CdTlSb (Pnma): calculated and measured properties

Volume: lab: 28.34 Å³/atom (diffraction) | calculated: DFT-r2SCAN 29.46 Å³/atom; r²SCAN+rVV10 28.68 Å³/atom; r²SCAN+SOC 29.18 Å³/atom; SevenNet-0 (machine-learned potential) 30.41 Å³/atom